{"formula": "rhombohedral Ba₂CdTeO₆", "sg": "R-3", "case": "under biaxial strain of +1.2% in the (0001) plane", "xc": "PBEsol", "calculated minimum vertical band gap [eV]": 1.381, "measured": "unstrained Ba2CdTeO6 (I4/m): band gap 3.3 eV (powder, diffuse reflectance)"}